Calculated properties

Task: estimate the PBEsol result for delta-diyttrium trisulfide.
Answer: calculated electronic band gap 1.31 eV
As measured, it has a band gap of 2.58 eV (monoclinic).

Q: What does HSE06+D3 give for C15 NbCr2 (Fd-3m)?
A: The spin magnetic moment of Nb is 0.01 μ_B and the spin magnetic moment of Cr is 0.09 μ_B.

Q: What does AM05 give for ceria (CeO2) (Fm-3m)?
A: The G (polycrystalline average) is 78.3 GPa, the polycrystalline elastic modulus E is 206 GPa, the orientation-averaged Poisson's ratio is 0.316, the elastic stiffness constant C11 is 352 GPa, the elastic stiffness constant C12 is 104 GPa and the elastic stiffness constant C13 is 104 GPa.
Experimentally, CeO2 (Fm-3m) has a shear modulus of 82.7 GPa (cubic fluorite, ceramic, ultrasonic shear sound speed and XRD density), a Young's modulus of 200 GPa (ceramic, 297 K), a Poisson's ratio of 0.3 (fluorite, 298 K), a C11 of 403 GPa (fluorite, single crystal, 298 K) and a C12 of 105 GPa (Brillouin scattering).

Task: estimate the HSEsol result for tolbachite (copper dichloride) (remark: in its own antiferromagnetic order).
Answer: net magnetic moment μ 0.00 Bohr magnetons per atom

Q: What does r²SCAN+rVV10 give for LuCo₃ (No. 166)?
A: The spin magnetic moment of Lu is 0.24 μ_B and the spin magnetic moment of Co is 1.84 μ_B.

Q: What does r2SCAN give for TlAgTe₂ (No. 119)?
A: The cell volume per atom is 29.9 Å3/atom.
When it is measured, the volume is 29.23 Å³/atom (diffraction).

Q: What does optB86b-vdW give for scheelite lithium gadolinium tetrafluoride?
A: The compression modulus is 80 GPa.
Experimentally, it has a bulk modulus of 76 GPa (Birch-Murnaghan fit).

Task: estimate the r2SCAN result for kotoite-type trimagnesium diborate.
Answer: static dielectric constant ε0 7.1
Measurements on it find a static permittivity of 7.2 (ceramic, at 16 GHz).

Q: What does r2SCAN give for FeSiO3 (Pbca)?
A: The spin magnetic moment of Fe is 3.47 μ_B.

Q: What does PBE0 give for c-elemental silicon?
A: The G (polycrystalline average) is 69.2 GPa, the polycrystalline elastic modulus E is 168 GPa, the orientation-averaged Poisson's ratio is 0.216, the elastic stiffness constant C11 is 170 GPa, the elastic stiffness constant C12 is 63.1 GPa and the elastic stiffness constant C13 is 63.1 GPa.
In experiments on Si (Fd-3m), the shear modulus is 63.7 GPa (diamond cubic, 300 K, square root of c44(c11-c12)/2 from single-crystal constants), the Young's modulus is 162 GPa, the Poisson's ratio is 0.28 (cubic), the C11 is 166 GPa (diamond, single crystal, pure), the C12 is 63.94 GPa (300 K) and the C13 is 67.4 GPa (single crystal, sample axes, axes 1 and 2 not cube axes, laser ultrasonics group velocity).

Q: What does r²SCAN+rVV10 give for tetragonal Mn2B (I4/mcm)?
A: The net magnetic moment μ is 0.02 Bohr magnetons per atom.

Task: estimate the r²SCANh result for CeVO4 (I41/amd).
Answer: cell volume per atom 14.7 Å3/atom
As measured, it has a volume of 14.83 Å³/atom (diffraction).